{"formula": "MnFe2", "sg": "C2/m", "case": "-1.5% uniaxial strain along [100]", "xc": "MACE-MPA-0 (machine-learned potential)", "V/N [Å3/atom]": 10.7}
{"formula": "Al3P2As", "sg": "P3m1", "xc": "SCAN", "V/N [Å3/atom]": 21.2}
{"formula": "ordered Pd2Ge0.5Si0.5", "sg": "P-6", "xc": "PET-OMAD-S (machine-learned potential)", "V/N [Å3/atom]": 14.3}
{"formula": "Zr4RuPt3Si4", "sg": "Pm", "xc": "SevenNet-l3i5 (machine-learned potential)", "V/N [Å3/atom]": 16.6}
{"formula": "V6CoNi", "sg": "Pm-3", "xc": "PBE", "V/N [Å3/atom]": 12.6}
{"formula": "K4ZnPAs", "sg": "R3m", "xc": "MACE-MPA-0 (machine-learned potential)", "V/N [Å3/atom]": 35.7}
{"formula": "PbGeSi", "sg": "P3m1", "xc": "MACE-MPA-0 (machine-learned potential)", "V/N [Å3/atom]": 28.0}
{"formula": "Na2Te", "sg": "Fm-3m", "expt.": "volume = 32.42 Å³/atom (diffraction)", "xc": "LDA", "V/N [Å3/atom]": 30.0}
{"formula": "W3GeSi5", "sg": "Fmm2", "case": "at 12 GPa", "xc": "PBE", "V/N [Å3/atom]": 13.3}
{"formula": "HfNiSi2", "sg": "Pmma", "case": "at 3 GPa", "xc": "PBE", "V/N [Å3/atom]": 14.9}
{"formula": "HfPtS4", "sg": "P2/m", "case": "+1.6% uniaxial strain along [001]", "xc": "PBE+D3(BJ)", "V/N [Å3/atom]": 20.0}
{"formula": "IrCu3", "sg": "Fm-3m", "xc": "LDA", "V/N [Å3/atom]": 11.8}
{"formula": "double perovskite Rb2AgSbCl6", "case": "-2.4% biaxial strain in the (111) plane", "xc": "LDA", "V/N [Å3/atom]": 27.2}
{"formula": "FePd", "sg": "R-3m", "xc": "SevenNet-0 (machine-learned potential)", "V/N [Å3/atom]": 13.8}
{"formula": "PtCo9Al2", "sg": "P-3m1", "case": "at 2.5 GPa", "xc": "PBEsol", "V/N [Å3/atom]": 11.1}
{"formula": "ordered In0.25Ga0.25Al0.5P", "sg": "P3m1", "xc": "LDA", "V/N [Å3/atom]": 21.3}
{"formula": "CoCu3Al5", "sg": "P2/m", "case": "at 6 GPa", "xc": "PBEsol", "V/N [Å3/atom]": 14.4}
{"formula": "FeCo3PtNi3", "sg": "P-4m2", "case": "-0.8% uniaxial strain along [001]", "xc": "EAM (force field)", "V/N [Å3/atom]": 11.3}
{"formula": "Zn3PAs", "sg": "Cmme", "case": "at 16 GPa", "xc": "r2SCAN", "V/N [Å3/atom]": 16.4}
{"formula": "KNaZn2F6", "sg": "Fm-3m", "case": "at 3 GPa", "xc": "PBE+D3(BJ)", "V/N [Å3/atom]": 12.9}
{"formula": "YHf2Zr", "sg": "P-6m2", "case": "at 0.5 GPa", "xc": "LAK", "V/N [Å3/atom]": 25.8}
{"formula": "LuYO3", "sg": "P3m1", "xc": "PET-OMat-S (machine-learned potential)", "V/N [Å3/atom]": 13.2}
{"formula": "InGa5P6", "sg": "Cm", "case": "-1.5% biaxial strain in the (001) plane", "xc": "GFN1-xTB (tight binding)", "V/N [Å3/atom]": 22.6}
{"formula": "GeSb2S4", "sg": "I-4m2", "xc": "LDA", "V/N [Å3/atom]": 21.8}
{"formula": "MoSSe", "sg": "P3m1", "xc": "PET-OMAD-S+D3(BJ) (machine-learned potential)", "V/N [Å3/atom]": 17.4}
{"formula": "Ba2Ag2CS", "sg": "P-6m2", "xc": "r2SCAN", "V/N [Å3/atom]": 23.9}
{"formula": "CoNiSi4", "sg": "P4/mmm", "case": "+2% biaxial strain in the (001) plane", "xc": "GFN1-xTB (tight binding)", "V/N [Å3/atom]": 14.3}
{"formula": "PtPdGe2", "sg": "Pmc21", "case": "+1% uniaxial strain along [001]", "xc": "PET-OMAD-S (machine-learned potential)", "V/N [Å3/atom]": 16.0}
{"formula": "AlGaV2Se8", "sg": "C2", "case": "-0.75% biaxial strain in the (001) plane", "xc": "PBEsol", "V/N [Å3/atom]": 24.9}
{"formula": "HfSi3C4", "sg": "P3m1", "xc": "r2SCAN", "V/N [Å3/atom]": 11.6}
{"formula": "ordered AlP0.5Sb0.5", "sg": "R3m", "xc": "PET-OMat-S (machine-learned potential)", "V/N [Å3/atom]": 25.3}
{"formula": "LiAgB2Si2", "sg": "P-3m1", "case": "at 6 GPa", "xc": "SCAN", "V/N [Å3/atom]": 12.6}